Calculated properties

Ta3Nb3B8 [P-1] | rev-vdW-DF2 | theoretical energy band gap 0.00 eV
CdI2-type HfTe2, 2D sheet, 3 layers | r2SCAN+D3(BJ) | theoretical energy band gap 0.00 eV
Au2Cu3(001) [Immm], 14.6 Å film | HSE06 | theoretical energy band gap 0.00 eV
alpha-UO3 [P-3m1], (10-10) surface, 9.8 Å film | N12-SX (remark: doubtful: the step to a band edge, which was taken from another method's bands, may not hold here) | theoretical energy band gap 3.51 eV; vs lab value: UO3 (P-3m1): band gap 2.26 eV (film, UV-vis spectroscopy)
Sc4GaAlN2(11-20) [P-6m2], 4.8 Å film | HSE06 | theoretical energy band gap 0.00 eV
MgNi2Si2(100) [I4/mmm], 11.4 Å film | HSE12s | theoretical energy band gap 0.00 eV
Pb3S2Se [P21/m] | WC | theoretical energy band gap 0.35 eV
TaPd2(100) [Immm], 7.1 Å film | HSE06 | theoretical energy band gap 0.00 eV